DFT results

[PBE+U] CoMn2O5 (Amm2): net spin moment = 0.75 Bohr magnetons per atom
[rSCAN] ruthenium niobium sulfide RuNbS4, nanosheet: near-Fermi-level density of states (DOS, window half-width ≈ 0.2 eV) = 0.288 states/eV per atom
[PBE] CuInS2 (P3m1): calculated density = 4.582 g/cc, average nearest-neighbour interatomic distance = 2.377 angstrom, cell parameter a = 3.948 angstrom, unit cell dimension c = 6.512 angstrom, shortest interatomic distance involving Cu = 2.329 angstrom; vs measured: CuInS2 (chalcopyrite, I-42d): density 4.75 g/cm³
[PBEsol] barium calcium titanium oxide BaCaTi2O6 (Fm-3m, cubic): volume per atom = 12.0 Å³/atom
[PBEsol] HfMoCN (P3m1, trigonal), -3.6% biaxial strain in (0001), no Poisson relaxation: near-Fermi-level density of states (DOS, window half-width ≈ 0.2 eV) = 0.624 states/eV per atom, mean Fermi speed = 3.494 10⁵ m/s, energy difference ΔE with respect to the unstrained lattice = 56.99 meV per atom, avg. in-plane stress (+ = tension) = -24.48 GPa
[PBEsol] Mn2TiO4 spinel (Fd-3m, cubic) (remark: not the ground state): maximum local spin moment = 4.345 μ_B; vs measured: Mn2TiO4 (α, P4122): ordered moment 4.8 μB (for Mn, Mn II and Mn III sites, neutron diffraction)
[r2SCAN] Hf-Ta compound Hf2Ta (P-3m1, trigonal): calculated bandgap energy = 0.00 eV
[r2SCAN] barium tin sulfide BaSnS2 (P21/c, monoclinic), uniaxial [010] strain of +1%: orientationally averaged effective hole mass (harmonic average) = 0.501 mₑ, energy difference ΔE with respect to the unstrained lattice = 0.374 meV per atom, uniaxial normal stress (compression negative) = 0.398 GPa
[HSE06@PBE] ordered Cd0.25Zn0.75Te (P3m1, trigonal): calculated bandgap energy = 1.53 eV
[Stillinger-Weber (force field)] zinc cadmium telluride Zn2CdTe3 (Cmc21, orthorhombic): volume per atom = 30.1 Å³/atom
[HSE06@PBE] BiSbS3, nanosheet, uniaxial ΔL/L0 = -1.5% along the in-plane direction orthogonal to a shortest lattice vector: calculated lowest direct band-gap energy E_dir = 1.677 eV
[AM05] Cd-Al compound CdAl (R-3m, rhombohedral): near-Fermi-level density of states (DOS, window half-width ≈ 0.2 eV) = 0.343 states/eV per atom, mean Fermi speed = 14.35 10⁵ m/s
[MACE-MPA-0 (machine-learned potential)] indium gallium arsenide In5GaAs6 (P-4m2, tetragonal): lowest ω_opt(Γ) (< 0 if imaginary) = 39.32 cm-1
[optB88-vdW] molybdenum nickel selenide Mo6NiSe8 (R-3, rhombohedral) (remark: doubtful: it includes the strain energy of another functional's geometry): ΔEf = -0.40 eV per atom
[PET-MAD-S 1.6 (machine-learned potential)] Tl3NbS2Se2 (Fmm2, orthorhombic), biaxial ε∥ = -1.2%, (001) plane: volume per atom = 29.8 Å³/atom
[MACE-MPA-0 (machine-learned potential)] Pt-Al compound Pt3Al7 (Im-3m, cubic): ΔEf = -0.76 eV per atom
[rigid-ion Morse (force field)] cuprite Cu2O, biaxial ε∥ = +1%, (111) plane: volume per atom = 13.1 Å³/atom; vs measured: unstrained Cu2O (Pn-3m): volume 12.96 Å³/atom (diffraction)
[PET-OMat-S (machine-learned potential)] ordered In0.5Al0.5N (P3m1, trigonal), +2% uniaxial deformation along [0001], cell otherwise fixed: energy difference ΔE with respect to the unstrained lattice = 5.149 meV per atom, uniaxial normal stress (compression negative) = 6.148 GPa
[PBE+D3(BJ)] WTiSSe3 (P3m1, trigonal), biaxial ε∥ = +1%, (0001) plane: volume per atom = 20.1 Å³/atom
[PBE] Mn-Fe-Pt-Co compound MnFePtCo (Pmmm, orthorhombic): net spin moment = 0.00 Bohr magnetons per atom
[PBEsol] In2GaAlSb4 (Cm): volume per atom = 31.8 Å³/atom
[r2SCAN] SnSi3C4 (P-43m), -3.6% uniaxial strain along [111] (remark: without LO-TO splitting): maximum zone-center phonon frequency (no LO-TO splitting) = 833 cm-1
[PBEsol] strontium bismuth tantalum oxide Sr2BiTaO6 (Amm2, orthorhombic), biaxial ε∥ = +2%, (010) plane: volume per atom = 16.8 Å³/atom
[RPBE] GeMg2Se3 (P-3m1, trigonal): ΔEf = -0.91 eV per atom
[LDA] Ti-Pt-Al compound TiPtAl2 (Pmn21, orthorhombic): near-Fermi-level density of states (DOS, window half-width ≈ 0.2 eV) = 0.674 states/eV per atom
[PET-OMAD-S (machine-learned potential)] WAlN2 (P3m1), +2.4% biaxial strain in the (0001) plane: volume per atom = 11.4 Å³/atom
[PET-OMAD-S (machine-learned potential)] hafnium niobium carbide HfNbC2 (P4/mmm, tetragonal) (remark: without LO-TO splitting): maximum zone-center phonon frequency (no LO-TO splitting) = 605 cm-1
[PBEsol] In4GaP4As (Cm), +2% biaxial strain in the (001) plane: cell parameter a = 21.88 angstrom, b = 4.201 angstrom, unit cell dimension c = 5.707 angstrom, calculated density = 4.788 g/cc, average nearest-neighbour interatomic distance = 2.497 angstrom, minimum first-shell coordination distance d_min of As = 2.608 angstrom
[PBEsol] Nb3Sn (Pm-3m), +3.6% shear strain between [001] and [110]: average nearest-neighbour interatomic distance = 2.913 angstrom, minimum first-shell coordination distance d_min of Sn = 2.913 angstrom, maximum first-shell bond length around tin = 2.988 angstrom
[PBE] Sn3SiO8 (Cmmm), at 20 GPa: cell parameter a = 6.384 angstrom, b = 6.389 angstrom, unit cell dimension c = 6.110 angstrom, calculated density = 6.827 g/cc, average nearest-neighbour interatomic distance = 1.875 angstrom, minimum first-shell coordination distance d_min of Sn = 1.963 angstrom
[PBE] cobalt nickel silicide Co3NiSi8 (I4/mmm, tetragonal), biaxial ε∥ = -2%, (001) plane: cell parameter a = 5.279 angstrom, unit cell dimension c = 11.02 angstrom, calculated density = 4.978 g/cc, average nearest-neighbour interatomic distance = 2.314 angstrom, minimum first-shell coordination distance d_min of Co = 2.312 angstrom, maximum first-shell bond length around cobalt = 2.317 angstrom
[PBE+D3(BJ)] Sc2PCl2Br (P2/m): volume per atom = 27.3 Å³/atom